Formula, Space group, System, Theory, Remark, Maximum zone-center phonon frequency (no LO-TO splitting) [cm^-1], expt.
LaSO, "Cmce, orthorhombic", -1.5% uniaxial strain along [100], r2SCAN, without LO-TO splitting, 503, "unstrained LaSO (Cmce): highest zone-centre phonon 498 cm⁻¹ (powder, Raman)"
ordered Ge0.5Sn0.5SSe, -, 2D slab, PET-OMat-S (machine-learned potential), without LO-TO splitting, 336, -
hexagonal close-packed Pb, -, -, PBEsol, without LO-TO splitting, 73, -
TiZrCN, "P4/mmm, tetragonal", -1.5% uniaxial strain along [100], r2SCAN, without LO-TO splitting, 613, -